Simulation summary

Formula & Space group & Functional & Result & experimental value \\
\hline
trigonal TlTa$_{3}$O$_{6}$(SeO$_{3}$)$_{2}$ & P$\bar{3}$m1, No. 164 & r2SCAN & mean electron mass 1.20 m_e & - \\
Pa3NpN7 & Cmcm & r2SCAN & nearest neighbours (Np–N) 2.14 Å; nearest neighbours (Pa–N) 2.24 Å & - \\
PbMnO3 & Pm-3m & r²SCAN+U & wavelength (dip in reflectance) 680 nm; reflectance (dip in reflectance) 12 % & - \\
C14H28CoNa2O20 & P-1 & r²SCAN+U+rVV10 & electrons per atom (filled shells, O 2p) 4.9; band centre from the valence band top (filled shells, O 2p) -4.03 eV & - \\
monoclinic CH$_{6}$MnN$_{10}$ & P2$_{1}$/c, No. 14 & r²SCAN+rVV10 & volume 10.4 Å³/atom & volume = 11.38 Å³/atom (290 K, diffraction) \\
CaCrO2Br & C2/m & r²SCAN+U & hole mass (along b) 1.1 m_e & - \\
tetragonal RbFeIrAs$_{2}$ & I$\bar{4}$m2, No. 119 & r2SCAN & calculated band gap 0.00 eV & - \\
monoclinic CaMn$_{2}$O$_{6}$ & C2/m, No. 12 & r²SCAN+U & net moment 0.00 μB/atom & - \\
tetragonal HfTiMnCo & P4mm, No. 99 & r2SCAN & states at the Fermi level 0.28 per eV per atom & - \\
tetragonal Sr$_{2}$MnSnO$_{6}$ & P4/mmm, No. 123 & r²SCAN+U & gap slope with pressure 24.5 meV/GPa; calculated gap slope with log volume -4.25 eV; calculated least direct gap slope with log volume -4.25 eV; log moment slope with log volume 0.50; hydrostatic bulk modulus 173 GPa & - \\
monoclinic Rb$_{4}$Tc$_{6}$S$_{13}$ & C2/c, No. 15 & HSE06 & calculated band gap 1.70 eV & - \\
ScSn & Cmcm & r2SCAN & mean Bader basin volume (Sc) 13.1 Å³; mean Bader basin volume (Sn) 34.4 Å³ & - \\